Task: estimate the HSE06 hybrid DFT result for Cu2ScAlO4 (C2/m, monoclinic).
Answer: formation enthalpy -2.31 eV/atom

Task: estimate the Quantum ESPRESSO (PBE, equivalent core) result for Cl–Si–Si–F dimers.
Answer: Si 2p CLS (right atom) 1.01 eV

Task: estimate the r2SCAN meta-GGA result for Zr3Cu4Ge4 (Immm).
Answer: calculated density 7.86 g/cm³, energy relative to competing phases 16 meV per atom, cohesive energy 4.90 eV/atom and density of states at the Fermi energy 0.44 per eV per atom

Q: What does HSE06 hybrid DFT give for hafnium(IV) sulfide (P6_3/mmc, hexagonal)?
A: The calculated electronic band gap is 0.91 eV.
Experimentally, HfS2 (P-3m1) has a band gap of 2.06 eV (an indirect gap, at 20 K, by optical transmittance and thermoreflectance, on a single crystal).

Q: What does r2SCAN meta-GGA give for Ca2SnSe4 (Fd-3m, cubic)?
A: The cell volume per atom is 28.9 Å³ per atom.

Task: estimate the r2SCAN meta-GGA result for PbAlF5 (C2/c, monoclinic).
Answer: clamped-ion permittivity ε_∞ computed with the r2SCAN functional 2.58

Q: What does r2SCAN meta-GGA give for LaBi2 (Pnnm) (no spin)?
A: The formation enthalpy is -0.86 eV/atom.

Task: estimate the r2SCAN meta-GGA result for BaRh (Cmcm, orthorhombic).
Answer: magnetic moment per atom 0.00 Bohr magnetons per atom

Q: What does VASP (PBE) give for a 2H-SiC layer (8 µm, 3e16 cm⁻³ doping)?
A: The breakdown voltage (BV) is 332 V and the hole impact ionization threshold energy is 3.66 eV.

Q: What does r2SCAN+rVV10 give for the (001) surface of Tl5Se2Br (I4/mcm)?
A: The depth of the valence band maximum below the vacuum level in semilocal DFT is 3.99 eV and the semi-local DFT electron affinity (EA) is 3.73 eV.

Task: estimate the r2SCAN meta-GGA result for Rh3Te4 (C2/m, monoclinic).
Answer: magnetic moment per atom 0.00 Bohr magnetons per atom

Task: estimate the r2SCAN+rVV10 result for barium disilicate (Pmn2_1, orthorhombic).
Answer: calculated density 3.81 g/cm³, energy relative to competing phases -2 meV per atom and cohesive energy 6.48 eV/atom
In the lab, BaSi2O5 (Pnma) shows a density of 3.73 g/cm³.

Task: estimate the B3LYP-D3(BJ) saddle energies with OrbMol vibrations in transition-state theory result for SiH2Cl(SMe), 300 °C.
Answer: log₁₀ of the oxide selectivity S_oxide -4.55

Task: estimate the r2SCAN meta-GGA result for Nd4O4Se3 (Amm2).
Answer: cell volume per atom 20.1 Å³ per atom
Experimentally, it has a volume of 19.66 Å³/atom (293 K, diffraction).

Q: What does r2SCAN meta-GGA give for LaOsGe2 (P2_1/m, monoclinic)?
A: The formation enthalpy is -0.61 eV/atom.

Q: What does DFT (PBE) give for BaHg (Pm-3m)?
A: The magnetic moment per atom is 0.00 Bohr magnetons per atom.

Task: estimate the DFT (PBE) result for the (11-20) surface of ThAg2 (P6/mmm).
Answer: γ_surf 1.22 J m-2

Task: estimate the r2SCAN meta-GGA result for the (313) surface of HfZr2 (Cm).
Answer: γ_surf 1.95 J m-2

Task: estimate the DFT code (r2SCAN) result for InSe containing 10^17.45 P atoms/cm³, grown at 650 °C and anion richness 1 (0 = anion-poor, 1 = anion-rich).
Answer: log10 of the hole concentration in cm⁻³ 17.09, thermal ionisation energy of the acceptor 0.109 eV, log₁₀(solubility/cm⁻³) 17.09 and supersaturation expressed as a chemical potential difference 0.0713 eV

Q: What does r2SCAN+rVV10 give for cerium diphosphide (P2_1/c, monoclinic) (remark: the magnetic order is undecided)?
A: The magnetic moment per atom is 0.32 Bohr magnetons per atom.

Task: estimate the r2SCAN meta-GGA result for Zr11Ni8 (Immm, orthorhombic).
Answer: calculated density 7.29 g/cm³, energy relative to competing phases 34 meV per atom, cohesive energy 5.60 eV/atom and density of states at the Fermi energy 0.74 per eV per atom

Task: estimate the r2SCAN+rVV10 result for K2BaO2 (R-3m, rhombohedral).
Answer: formation enthalpy -1.79 eV/atom

Q: What does our DFT code (PBE) give for the Pt(111) surface under +2% strain at 140 °C and 100 Pa?
A: The minimum site-exchange energy with the second layer is 0.00 eV, the energy barrier for the OH + H reaction is 0.28 eV and the log₁₀(t_clean/s) is 0.40.

Q: What does DFT (PBEsol) give for antiperovskite Ni3CdC (Pm-3m, cubic)?
A: The calculated density is 9.05 g/cm³ and the density of states at the Fermi energy is 0.93 per eV per atom.

Q: What does our DFT code (r2SCAN) give for magnesium-doped AlN with a dopant concentration of 10^17.9 cm⁻³, grown at 650 °C with anion share 1 and a hydrogen partial pressure of 10^0 bar (remark: hydrogen from H2 or its compound with the anion, whichever gives it the lower chemical potential)?
A: The Fermi level at 300 K is 0.213 eV, the thermal ionisation energy of the acceptor is 0.309 eV and the log10 of the number of compensating elementary charges per cm³ is 14.73.

Task: estimate the r2SCAN+rVV10 result for the (10-12) surface of BaAlSi (P-6m2).
Answer: γ_surf 0.99 J m-2

Task: estimate the HSE06 defect energies in mass action result for WS2 with 10% WSe2, doped with 10^20.56 cm⁻³ Nb, grown at 1100 °C with anion share 0.77 and 10^−4 bar of hydrogen, annealed at 550 °C (remark: hydrogen from H2 or its compound with the anion, whichever gives it the lower chemical potential).
Answer: log10 of the hole concentration in cm⁻³ 20.56 and supersaturation expressed as a chemical potential difference -0.0845 eV

Q: What does DFT (PBEsol) give for Na2MoO4 (Pnma)?
A: The magnetic moment per atom is 0.00 Bohr magnetons per atom.

Q: What does PET-MAD, on structures that it relaxed and DFT didn't give for the (210) surface plane of ZrRhGa (Pnma, orthorhombic) (remark: on (210), nearest to Rh and Zr)?
A: The N2 dissociation barrier starting from the gas-phase molecule, with energies and relaxed structures from a machine-learned interatomic potential is 0.54 eV, the dissociation barrier of adsorbed N2 (MLIP, on MLIP-relaxed structures) is 1.44 eV and the MLIP transition-state energy for N2 dissociation on MLIP-relaxed structures is 0.54 eV.

Task: estimate the HSE06+D3 result for CaPbHg6Cl18 (C2).
Answer: magnetic moment per atom 0.00 Bohr magnetons per atom

Q: What does our DFT code (PBEsol) give for ZrO2: monoclinic ZrO2 with 2 C and 1 Y added, and 1 Zr removed, in charge state −1, structure 8b97b2?
A: The E − E_initial is -0.16 eV.

Q: What does r2SCAN+rVV10 give for BaPtAl (P4/nmm, tetragonal)?
A: The calculated electronic band gap is 0.00 eV.